Within HSE, Ga2SiO5 (space group Pnma) (under 6 GPa) is found to have a computed direct gap Eg,dir of 5.806 eV.

Within SOGGA11-X, Al4SnSiTe2 (space group I-4) ((001) biaxial strain, ε = +2%) is found to have a computed direct gap Eg,dir of 3.074 eV.

Within r2SCAN+D3(BJ), C10H4Cl5NO2S (space group P-1) (-2% uniaxial strain along [001]) is found to have a computed direct gap Eg,dir of 2.377 eV.

YSc2In2N5 (space group R3m) (+1.5% strain along [0001], no Poisson relaxation) was studied in mBJ, where its computed direct gap Eg,dir equals 2.001 eV.

Within HSE, wolframite-type magnesium tungsten oxide (space group P2/c) ((001) biaxial strain, ε = -0.5%) is found to have a computed direct gap Eg,dir of 4.989 eV, an E(ε) − E(0) of 0.574 meV/atom and an average in-plane stress (tensile positive) of -1.369 GPa. In experiments on unstrained MgWO4 (wolframite, monoclinic, P2/c), the band gap is 4.06 eV.

ordered SrS0.25Se0.75 (space group P4/mmm) was studied in r2SCAN-L, where its computed direct gap Eg,dir equals 2.549 eV.

Within GGA-PBEsol, Pb2ScO3F (space group P4/nmm) is found to have a computed direct gap Eg,dir of 2.134 eV.

Bi3SbS3 (space group P2_1/m) ((100) biaxial strain, ε = +2%) was studied in revM06, where its computed direct gap Eg,dir equals 2.263 eV.